DFT results

Q: What does rVV10 give for C4H8N10O8 (P-1) (pressure: 1 GPa) (remark: without LO-TO splitting)?
A: The maximum zone-center phonon frequency (no LO-TO splitting) is 3350 cm-1.

Task: estimate the PET-OMat-S (machine-learned potential) result for Nb2Cu3 (P4/nmm) (remark: without LO-TO splitting).
Answer: maximum zone-center phonon frequency (no LO-TO splitting) 229 cm-1

Task: estimate the DFT-LDA result for PbBiPO6 (P312) (remark: without LO-TO splitting).
Answer: maximum zone-center phonon frequency (no LO-TO splitting) 693 cm-1

Task: estimate the PET-OMat-S+D3(BJ) (machine-learned potential) result for LiNbIrAl (F-43m) (remark: without LO-TO splitting).
Answer: maximum zone-center phonon frequency (no LO-TO splitting) 458 cm-1

Task: estimate the DFT (PBEsol) result for TiGaBr6 (R-3) (remark: without LO-TO splitting).
Answer: maximum zone-center phonon frequency (no LO-TO splitting) 228 cm-1

Task: estimate the MACE-MPA-0 (machine-learned potential) result for Hf4Ru5In (P4/mmm) (remark: without LO-TO splitting).
Answer: maximum zone-center phonon frequency (no LO-TO splitting) 218 cm-1

Task: estimate the SevenNet-0+D3(BJ) (machine-learned potential) result for Rb2LaYO4 (P2/m) (remark: without LO-TO splitting).
Answer: maximum zone-center phonon frequency (no LO-TO splitting) 464 cm-1

Q: What does rVV10 give for C34H28N4 (C2/m) (remark: without LO-TO splitting)?
A: The maximum zone-center phonon frequency (no LO-TO splitting) is 3147 cm-1.

Q: What does PET-OMat-S (machine-learned potential) give for Mn2FeCoNi2 (P3m1) (remark: without LO-TO splitting)?
A: The maximum zone-center phonon frequency (no LO-TO splitting) is 264 cm-1.

Q: What does PET-OMat-S (machine-learned potential) give for Zr4MoCo (I422) (remark: without LO-TO splitting)?
A: The maximum zone-center phonon frequency (no LO-TO splitting) is 204 cm-1.

Q: What does DFT (PBEsol) give for Tl5Sn3 (P4/mmm) (remark: without LO-TO splitting)?
A: The maximum zone-center phonon frequency (no LO-TO splitting) is 89 cm-1.

Q: What does DFT-LDA give for MgZrCoIn (F-43m) (remark: without LO-TO splitting)?
A: The maximum zone-center phonon frequency (no LO-TO splitting) is 323 cm-1.

Task: estimate the SevenNet-l3i5 (machine-learned potential) result for Cd7MgS7Se (R3m) (remark: without LO-TO splitting).
Answer: maximum zone-center phonon frequency (no LO-TO splitting) 333 cm-1

Q: What does GFN1-xTB (tight binding) give for an isolated sheet of TiSSe (+1% in-plane uniaxial strain perpendicular to the shortest lattice vector) (remark: without LO-TO splitting)?
A: The maximum zone-center phonon frequency (no LO-TO splitting) is 304 cm-1.

Task: estimate the PET-MAD-S 1.6+D3(BJ) (machine-learned potential) result for Cd4MgS5 (I-4m2) (remark: without LO-TO splitting).
Answer: maximum zone-center phonon frequency (no LO-TO splitting) 365 cm-1

Q: What does DFT (PBEsol) give for EuCo4P3 (P4/mmm) (remark: without LO-TO splitting)?
A: The maximum zone-center phonon frequency (no LO-TO splitting) is 420 cm-1.

Q: What does PET-OMAD-S+D3(BJ) (machine-learned potential) give for HfSnSe4 (P-3m1) (+2% biaxial strain in the (0001) plane) (remark: without LO-TO splitting)?
A: The maximum zone-center phonon frequency (no LO-TO splitting) is 251 cm-1.

Q: What does r²SCAN+rVV10 give for HfVS2Se2 (P-3m1) (remark: without LO-TO splitting)?
A: The maximum zone-center phonon frequency (no LO-TO splitting) is 344 cm-1.

Q: What does DFT (PBEsol) give for Li2ZnTi3O8 (P213) (-0.8% biaxial strain in the (001) plane) (remark: without LO-TO splitting)?
A: The maximum zone-center phonon frequency (no LO-TO splitting) is 717 cm-1.

Q: What does DFT (PBEsol) give for Pt7Al (Fm-3m) (remark: without LO-TO splitting)?
A: The maximum zone-center phonon frequency (no LO-TO splitting) is 214 cm-1.

Q: What does MACE-MPA-0 (machine-learned potential) give for Ir4Pt6Ni2CuAu3 (P1) (remark: without LO-TO splitting)?
A: The maximum zone-center phonon frequency (no LO-TO splitting) is 193 cm-1.

Task: estimate the SevenNet-l3i5 (machine-learned potential) result for CaHfPb2O6 (P4mm) (remark: without LO-TO splitting).
Answer: maximum zone-center phonon frequency (no LO-TO splitting) 698 cm-1

Task: estimate the r²SCAN+D4 result for C2N2O (Cmce) (remark: without LO-TO splitting).
Answer: maximum zone-center phonon frequency (no LO-TO splitting) 2372 cm-1

Task: estimate the PET-OMat-S (machine-learned potential) result for AuSn2Bi (P4/mmm) (remark: without LO-TO splitting).
Answer: maximum zone-center phonon frequency (no LO-TO splitting) 112 cm-1

Task: estimate the DFT (r2SCAN) result for Al2Si2O7 (Fd-3m) (using the Sc2Si2O7 cell parameters) (remark: without LO-TO splitting).
Answer: maximum zone-center phonon frequency (no LO-TO splitting) 875 cm-1

Q: What does rVV10 give for AuGaF5 (P4/n) (remark: without LO-TO splitting)?
A: The maximum zone-center phonon frequency (no LO-TO splitting) is 564 cm-1.

As measured, unstrained SrAlGeH (P3m1) has a highest zone-centre phonon of 1220 cm⁻¹ (powder, FT-IR absorption in a KBr pellet).
Task: estimate the SevenNet-0 (machine-learned potential) result for SrAlGeH (P3m1) (under biaxial strain of +1% in the (10-10) plane) (remark: without LO-TO splitting).
Answer: maximum zone-center phonon frequency (no LO-TO splitting) 993 cm-1

Task: estimate the PET-OMat-S (machine-learned potential) result for Na2TlBr3 (Immm) (remark: without LO-TO splitting).
Answer: maximum zone-center phonon frequency (no LO-TO splitting) 144 cm-1

Q: What does DFT (PBEsol) give for La2STeH2 (P-3m1) (remark: without LO-TO splitting)?
A: The maximum zone-center phonon frequency (no LO-TO splitting) is 991 cm-1.

Q: What does MACE-MPA-0 (machine-learned potential) give for Mn3CrCoGe3 (P6_322) (remark: without LO-TO splitting)?
A: The maximum zone-center phonon frequency (no LO-TO splitting) is 297 cm-1.

Q: What does PET-MAD-S 1.6 (machine-learned potential) give for ZnGeF6 (P-31c) (remark: without LO-TO splitting)?
A: The maximum zone-center phonon frequency (no LO-TO splitting) is 677 cm-1.

Q: What does rVV10 give for Sn3PtSSe7 (Cm) (remark: without LO-TO splitting)?
A: The maximum zone-center phonon frequency (no LO-TO splitting) is 273 cm-1.